Simulation summary

CaB4O7 (space group Pnma)
functional: DFT-r2SCAN
volume: 8.1 Å3/atom

Cu2FeSiS4 (space group Pmn21)
functional: DFT-r2SCAN
shear modulus G: 34 GPa
Young's modulus: 90 GPa

Ho4OsCu3 intermetallic (space group Pm)
functional: DFT-r2SCAN
remark: 4f moments left out
net magnetization: 0.00 μB per atom

Ba3SrCuO5 (barium strontium copper oxide) (space group Cmcm)
functional: DFT-r2SCAN
heat of formation: -2.42 eV per atom

Li2SrEuBi2 (space group P-3m1), U: 5, valence: 2
functional: r²SCAN+U, with Eu²⁺ and U = 5 eV
band gap calculated using r²SCAN+U with explicit 4f electrons: 0.50 eV

KFe4O7 (space group P312)
functional: r²SCAN+U
volume: 13.1 Å3/atom

K2LaNpO6 (potassium lanthanum neptunium oxide) (space group Fm-3m)
functional: DFT-r2SCAN
ρ_calc: 5.39 g/cm3
formation energy ΔEcp relative to the most competing phases: 27 meV/atom
cohesive energy per atom: 5.52 eV per atom

CuCdO2 (copper cadmium oxide) (space group Pmma)
functional: DFT-r2SCAN
ρ_calc: 7.39 g/cm3
formation energy ΔEcp relative to the most competing phases: 57 meV/atom
cohesive energy per atom: 3.61 eV per atom

BaCaSiO4 (space group P3)
functional: DFT-r2SCAN
heat of formation: -3.28 eV per atom

alpha-Li3N
functional: DFT-HSE06
calculated bandgap: 2.00 eV
experimental value: band gap = 2.18 eV (hexagonal alpha-Li3N, single crystal, optical measurement)

CaUF5 (calcium uranium fluoride) (space group P4/mmm)
functional: DFT-r2SCAN
net magnetization: 0.00 μB per atom

Ni2VGa intermetallic (space group Fm-3m)
functional: DFT-r2SCAN
net magnetization: 0.00 μB per atom

Sc3Ni3SbAs2 (space group P-62m)
functional: DFT-PBE
net magnetization: 0.00 μB per atom

ZnPdF6 (space group R-3)
functional: r²SCAN+rVV10
net magnetization: 0.00 μB per atom

γ-Ag2WO4
functional: r²SCAN+U
volume: 14.6 Å3/atom

LuHfFe3Co intermetallic (space group R3m)
functional: DFT-r2SCAN
volume: 14.9 Å3/atom

LaPtAlSi2 (space group I4mm)
functional: DFT-r2SCAN
volume: 19.1 Å3/atom

Sm(OH)2Br (space group P21/m)
functional: vdW-DF-cx
volume: 12.8 Å3/atom

rhombohedral AsI3 (space group R-3)
functional: r²SCAN+D4
ρ_calc: 4.77 g/cm3
formation energy ΔEcp relative to the most competing phases: -74 meV/atom
experimental value: density = 4.73 g/cm³ (hexagonal, 298 K)

Tl2TiF6 (thallium titanium fluoride) (space group P-3m1)
functional: DFT-r2SCAN
heat of formation: -3.00 eV per atom

Eu2SiO3S (space group C2/m)
functional: r²SCAN+rVV10
max. atomic moment: 6.75 μ_B
saturation magnetization: 1.50 T
energy of the lowest non-ferromagnetic order relative to the ferromagnetic state: 4 meV per magnetic atom

elpasolite K2NaRhF6
functional: DFT-PBE
ρ_calc: 3.43 g/cm3
formation energy ΔEcp relative to the most competing phases: -59 meV/atom
cohesive energy per atom: 3.93 eV per atom
experimental value: density = 3.57 g/cm³ (elpasolite, powder)

LiCo2As2 (lithium cobalt arsenide) (space group I4/mmm)
functional: DFT-r2SCAN
max. atomic moment: 0.66 μ_B
saturation magnetization: 0.00 T
abs(P(EF)): 0.0 %
energy of the lowest non-ferromagnetic order relative to the ferromagnetic state: -7 meV per magnetic atom

CeScNi4 intermetallic (space group F-43m)
functional: DFT-r2SCAN
max. atomic moment: 0.33 μ_B
saturation magnetization: 0.06 T
abs(P(EF)): 45 %
energy of the lowest non-ferromagnetic order relative to the ferromagnetic state: 4 meV per magnetic atom

KNH2 (space group P21/m), gap: G0W0, wavelength: 589, thickness: 500
functional: G0W0 from r²SCAN
one-shot GW gap Eg to which the spectrum is adjusted: 5.04 eV

RbLa2CuS6 (rubidium lanthanum copper sulfide) (space group C2/m)
functional: DFT-HSE06
calculated smallest direct band-gap energy Eg,dir: 1.71 eV

KPbSb (potassium lead antimonide) (space group P63mc)
functional: DFT-r2SCAN
ρ_calc: 5.32 g/cm3
formation energy ΔEcp relative to the most competing phases: -50 meV/atom
cohesive energy per atom: 2.51 eV per atom

KLaCu2As2 (space group P-3m1)
functional: DFT (LDA)
heat of formation: -0.69 eV per atom

MnCrO4 (space group I41md)
functional: r²SCAN+U
heat of formation: -1.94 eV per atom

Ba2FeSbO6 (space group P4/mmm), pair: Fe Sb
functional: PET-OMATPES, in a cluster expansion on structures that the potential relaxed and DFT didn't
ordering energy from an MLIP-based cluster expansion: 12 meV/atom

Au3In3P4 (gold indium phosphide) (space group R3m)
functional: r²SCAN+rVV10
net magnetization: 0.00 μB per atom

CuMnF4 (copper manganese fluoride) (space group P21/c)
functional: DFT-r2SCAN
max. atomic moment: 4.15 μ_B
saturation magnetization: 0.70 T